Computed values

tetragonal CsAgBr2 in P4/nmm; mBEEF; volume: 38.0 Å³ per atom [experiment: CsAgBr2 (Cmcm): volume = 33.86 Å³/atom (diffraction)]
WAl2 in Cmcm, at 6 GPa; DFT-PBEsol; volume: 14.4 Å³ per atom
tetragonal RbK2ReO4 in I-4, (001) in-plane biaxial strain of +0.8%; r2SCAN+rVV10; volume: 18.8 Å³ per atom
rhombohedral NaLi2BiBr6 in R-3, (0001) in-plane biaxial strain of +0.75%; PBEsol+D3; volume: 27.2 Å³ per atom
monoclinic Ba9TeSe2 in C2/m; PET-OMAD-S (machine-learned potential); volume: 52.0 Å³ per atom
BaMgPd2Cd2 in P-3m1; PET-OMAD-S (machine-learned potential); volume: 23.6 Å³ per atom
1T-NbSe2, at 8 gigapascals; BEEF-vdW; volume: 19.8 Å³ per atom [experiment: NbSe2 (P-6m2) at ambient pressure: volume = 22.24 Å³/atom (diffraction)]
tetragonal BaMg2PtSi in I4mm; DFT-r2SCAN; volume: 23.4 Å³ per atom